Calculated properties

- La2RuAlO6 [R-3]: SevenNet-0 (machine-learned potential) shear modulus (Hill average) 40.86 GPa, Young's modulus (Hill average) 113.7 GPa, elastic constant C11 237.3 GPa, elastic constant C12 171.4 GPa, elastic constant C13 131.0 GPa, elastic constant C33 235.4 GPa
- In2SiO5 [P-1, #2]: SevenNet-0 (machine-learned potential) shear modulus (Hill average) 53.36 GPa, Young's modulus (Hill average) 138.8 GPa, Poisson's ratio (Hill average) 0.301
- CdBaCs2As2 [P-4m2, #115]: DFT-PBEsol shear modulus (Hill average) 8.97 GPa, Young's modulus (Hill average) 23.62 GPa, elastic constant C11 35.42 GPa, elastic constant C12 20.10 GPa, elastic constant C13 12.82 GPa, elastic constant C33 32.23 GPa
- SrTeH2F4 [P-1]: SevenNet-0 (machine-learned potential) (remark: doubtful) shear modulus (Hill average) 12.69 GPa, Young's modulus (Hill average) 32.86 GPa, highest zone-centre vibration of the computed cell 1573 cm⁻¹, Poisson's ratio (Hill average) 0.295, longitudinal speed of sound in a polycrystal 4.038 km/s, transverse speed of sound in a polycrystal 2.179 km/s
- Ag5ZrSc4 [P4/mmm, #123]: PET-OMat-S (machine-learned potential) shear modulus (Hill average) 24.00 GPa, Young's modulus (Hill average) 65.62 GPa, elastic constant C11 95.40 GPa, elastic constant C12 74.35 GPa, elastic constant C13 76.10 GPa, elastic constant C33 95.66 GPa
- ordered CsCaP0.5Sb0.5 [P4mm, #99]: DFT (r2SCAN) shear modulus (Hill average) 10.72 GPa, Young's modulus (Hill average) 27.28 GPa, elastic constant C11 43.64 GPa, elastic constant C12 6.53 GPa, elastic constant C13 12.53 GPa, elastic constant C33 30.15 GPa
- CuAlTe2 [I-42d]: PET-OMat-S (machine-learned potential) shear modulus (Hill average) 21.31 GPa, Young's modulus (Hill average) 55.98 GPa, elastic constant C11 67.40 GPa, elastic constant C12 40.87 GPa, elastic constant C13 41.51 GPa, elastic constant C33 67.31 GPa
- Sn2PbInTi8 [Imm2, #44]: PET-OMAD-S (machine-learned potential) shear modulus (Hill average) 48.42 GPa, Young's modulus (Hill average) 126.2 GPa, highest zone-centre vibration of the computed cell 275.1 cm⁻¹, energy of mixing from Ti4PbSn and Ti4InSn in the P-6m2 structure -1.868 meV/atom, Poisson's ratio (Hill average) 0.303, longitudinal speed of sound in a polycrystal 4.858 km/s
- Au3In5Sn [Imm2]: MACE-MPA-0 (machine-learned potential) shear modulus (Hill average) 16.86 GPa, Young's modulus (Hill average) 45.90 GPa, Poisson's ratio (Hill average) 0.361, longitudinal speed of sound in a polycrystal 2.870 km/s, transverse speed of sound in a polycrystal 1.338 km/s, elastic Debye temperature 153.1 K
- Ga6PtCuPd8Ce4 [I-42m, #121]: PET-OMat-S (machine-learned potential) shear modulus (Hill average) 19.10 GPa, Young's modulus (Hill average) 53.65 GPa, highest zone-centre vibration of the computed cell 249.9 cm⁻¹, energy of mixing from Ce2Pd4CuGa3 and Ce2Pd4PtGa3 in the P-4m2 structure -3.477 meV/atom, Poisson's ratio (Hill average) 0.404, longitudinal speed of sound in a polycrystal 3.616 km/s
- Ga2Mo2Hf [P4/mbm, #127]: PET-MAD-S 1.6 (machine-learned potential) shear modulus (Hill average) 107.3 GPa, Young's modulus (Hill average) 264.4 GPa, elastic constant C11 305.5 GPa, elastic constant C12 110.2 GPa, elastic constant C13 88.43 GPa, elastic constant C33 297.2 GPa
- Pd6La2B [R-3m, #166]: SevenNet-0 (machine-learned potential) (remark: doubtful: it relaxed to a cell whose proportions differ from the given one's by over 8%) shear modulus (Hill average) 23.58 GPa, Young's modulus (Hill average) 66.82 GPa, elastic constant C11 177.6 GPa, elastic constant C12 112.2 GPa, elastic constant C44 18.91 GPa, Poisson's ratio (Hill average) 0.417
- Cd8Hg2TeS3Se6 [Pm]: Stillinger-Weber (force field) shear modulus (Hill average) 29.06 GPa, Young's modulus (Hill average) 73.91 GPa, highest zone-centre vibration of the computed cell 357.4 cm⁻¹, energy of mixing from Cd4HgS2Se3 and Cd4HgTe2Se3 in the R3m structure 4.165 meV/atom, Poisson's ratio (Hill average) 0.272, longitudinal speed of sound in a polycrystal 3.917 km/s
- V2OH4 [C2/m]: DFT-PBEsol shear modulus (Hill average) 80.13 GPa, Young's modulus (Hill average) 204.8 GPa, highest zone-centre vibration of the computed cell 1492 cm⁻¹, Poisson's ratio (Hill average) 0.278, longitudinal speed of sound in a polycrystal 7.850 km/s, transverse speed of sound in a polycrystal 4.351 km/s
- ordered Ag2Al0.25Ga0.75 [Cm, #8]: PET-MAD-S 1.6 (machine-learned potential) shear modulus (Hill average) 13.91 GPa, Young's modulus (Hill average) 39.36 GPa, highest zone-centre vibration of the computed cell 209.1 cm⁻¹, energy of mixing from Ag2Al and Ag2Ga in the Cmmm structure 2.769 meV/atom, Poisson's ratio (Hill average) 0.414, longitudinal speed of sound in a polycrystal 3.251 km/s
- cubic strontium titanium trioxide [Pm-3m, #221]: hybrid DFT (HSE06) shear modulus (Hill average) 124.6 GPa, Young's modulus (Hill average) 307.6 GPa, elastic constant C11 356.0 GPa, elastic constant C12 111.2 GPa, elastic constant C44 126.1 GPa, Poisson's ratio (Hill average) 0.234; vs experiment: shear modulus 112.8 GPa (pulse-echo ultrasonics at ambient conditions), Young's modulus 285 GPa, C11 318.1 GPa (cubic, single crystal), C12 105 GPa (cubic), C44 125 GPa (cubic perovskite, resonant ultrasound spectroscopy), Poisson's ratio 0.226 (perovskite, 298 K, Hill average of single-crystal elastic constants, ultrasonic pulse)